Calculated properties

AgCuBi2Se4 (space group I-4), at 4 GPa
functional: PET-OMAD-S+D3(BJ) (machine-learned potential)
softest optical mode frequency at q = 0 (negative if unstable): -46.86 cm-1

HfPtS3Te (space group P3m1)
functional: rVV10
softest optical mode frequency at q = 0 (negative if unstable): 23.07 cm-1

monoclinic Hf1 O7 Si2 Ta1 (space group C2, monoclinic)
functional: CHGNet 0.3.0 (machine-learned potential)
remark: without LO-TO splitting
maximum zone-center phonon frequency (no LO-TO splitting): 1055 cm-1

RbK2TlBr4 (space group P2/m), +2.4% biaxial strain in the (001) plane
functional: r²SCAN
calculated direct band gap: 4.233 eV

tetragonal Ag2 Ba1 Ga1 Ge1 (space group I-4m2, tetragonal)
functional: LDA (VWN)
N(E) within ~0.2 eV of EF: 0.540 states/eV per atom

InS (space group R3m)
functional: PBEsol on HSE06 bands+SOC
isotropically averaged electron mobility μe at 300 K: 593.5 cm2/V·s
basal-plane electron mobility at 300 K: 533.9 cm2/V·s
electron mobility along the c axis at 300 K: 712.8 cm2/V·s
one-third of the trace of the hole mobility tensor at 300 K: 76.52 cm2/V·s
mobility of holes parallel to the basal plane at T = 300 K: 24.25 cm2/V·s
hole mobility along the c axis at 300 K: 181.1 cm2/V·s
lab value: InS (Pnnm): electron mobility 50 cm²/(V s) (single crystal, 295 K, Hall mobility, Hall effect); InS (orthorhombic, Pnnm): electron mobility 50 cm²/(V s)

hexagonal Pd1 Sn1 Zr1 (space group P6_3mc, hexagonal)
functional: HSE
remark: doubtful: it includes the strain energy of another functional's geometry
E − E(F-43m): 64.57 meV/atom

trigonal Al3 As6 B2 In1 (space group P3m1, trigonal)
functional: PET-OMat-S (machine-learned potential)
V/N: 21 Å^3/atom

HgZn4S2Se3 (space group R3m)
functional: HISS
V/N: 23 Å^3/atom

tetragonal Mg3 Pt1 Zn2 (space group P4/mmm, tetragonal)
functional: HISS
V/N: 17 Å^3/atom

KLiSe (space group P4/nmm)
functional: GW (G0W0 from PBEsol)
calculated energy band gap: 4.2 eV

monoclinic Mg1 Pb2 Se4 Sn1 (space group C2/m, monoclinic), under 3 GPa pressure
functional: DFT-LDA
V/N: 24 Å^3/atom

monoclinic Ag1 Al1 Se3 Zn1 (space group Cm, monoclinic)
functional: r²SCAN
softest optical mode frequency at q = 0 (negative if unstable): 37.88 cm-1

rhombohedral Ca1 N2 Ta1 (space group R-3m, rhombohedral)
functional: BEEF-vdW
V/N: 12 Å^3/atom

diamond-cubic Ge, under 1 GPa pressure
functional: DFT-LDA
V/N: 22 Å^3/atom
lab value: Ge (Fd-3m) at ambient pressure: volume 22.63 Å³/atom (diffraction)

MnBeZn2O4 (space group I-42m), on the lattice of MgBeZn2O4
functional: r²SCAN
net magnetization: 0.6 μ_B/atom

rhombohedral Mn1 Ru2 Sb1 (space group R-3m, rhombohedral)
functional: r²SCAN
N(E) within ~0.4 eV of EF: 0.407 states/eV per atom
highest Γ-point phonon frequency of the simulation cell: 232.5 cm-1
maximum site-projected spin moment: 3.932 Bohr magnetons
lab value: Mn1 Ru2 Sb1 (Fm-3m): ordered moment 4.4 μB (for Mn, neutron diffraction)

tetragonal Cd1 F4 Rb2 (space group I4/mmm, tetragonal), ε_biax = +1.6% in the (001) plane
functional: HSEsol
calculated direct band gap: 6.843 eV

rhombohedral Al2 Ga2 In3 Sb7 (space group R3m, rhombohedral)
functional: rVV10
remark: doubtful: it includes the strain energy of another functional's geometry
E_f: -0.1 eV/atom

monoclinic Al1 As1 La1 P1 (space group Cc, monoclinic), fixed InAlPAs cell
functional: HSE
mean NN distance: 2.465 Å
mean bond length between the La site and its 4 nearest neighbours: 2.933 Å

tetragonal Ni1 Rh1 Si2 (space group P4mm, tetragonal)
functional: GGA-PBEsol
V/N: 12 Å^3/atom

cubic Ag1 Ca1 H6 Rh1 (space group F-43m, cubic), under uniaxial strain of +1.5% in the [001] direction, other dimensions fixed
functional: PET-OMat-S (machine-learned potential)
E_strained − E_unstrained: 0.558 meV/atom
axial stress under uniaxial loading (tensile positive): 1.253 GPa

orthorhombic Mo1 Rh2 W1 (space group Pmm2, orthorhombic)
functional: HSE
remark: doubtful: it includes the strain energy of another functional's geometry
E_f: -0.2 eV/atom

trigonal S5 Se1 Ti3 (space group P31m, trigonal)
functional: MACE-MPA-0 (machine-learned potential)
remark: doubtful: it includes the strain energy of another functional's geometry
alloy formation enthalpy from the P-3m1 parent compounds TiSe2 and TiS2: -8.783 meV/atom

hexagonal Au1 Cu3 (space group P6_3/mmc, hexagonal), fixed PdCu3 cell
functional: r²SCAN
electrical resistivity at 300 K: 3 μΩ cm
lab value: unstrained Au1 Cu3 (Pm-3m): resistivity 4.27 μΩ cm (293 K, atomically ordered)

tetragonal C1 Cd1 Sc1 Y2 (space group P4/mmm, tetragonal)
functional: PET-MAD-S 1.6 (machine-learned potential)
softest optical mode frequency at q = 0 (negative if unstable): 94.07 cm-1

orthorhombic As1 Co4 La2 Sb3 (space group Amm2, orthorhombic)
functional: SevenNet-0 (machine-learned potential)
bulk modulus B: 76 GPa

MgS (space group P63mc)
functional: GGA-PBEsol
remark: without LO-TO splitting
maximum zone-center phonon frequency (no LO-TO splitting): 414 cm-1
lab value: MgS (Fm-3m): highest zone-centre phonon 240 cm⁻¹ (infrared spectroscopy)

tetragonal N2 O1 Sr3 Zn1 (space group P4/mmm, tetragonal)
functional: PET-OMAD-S (machine-learned potential)
VRH shear modulus G: 42.83 GPa
isotropic Young's modulus in the Voigt–Reuss–Hill (VRH) scheme: 107.9 GPa
single-crystal elastic constant C11: 127.2 GPa
single-crystal elastic constant C12: 41.13 GPa
single-crystal elastic constant C13: 36.29 GPa
single-crystal elastic constant C33: 202.9 GPa

Y2RuSi (space group P4/mmm)
functional: DFT-LDA
N(E) within ~0.2 eV of EF: 0.430 states/eV per atom
average vF: 5.497 10⁵ m/s

tetragonal Ga2 Mo1 Ti3 (space group P4/mmm, tetragonal)
functional: PET-MAD-S 1.6 (machine-learned potential)
E_f: -0.4 eV/atom

rhombohedral Ti4 W1 (space group R-3m, rhombohedral)
functional: optB88-vdW
E_f: 0.0 eV/atom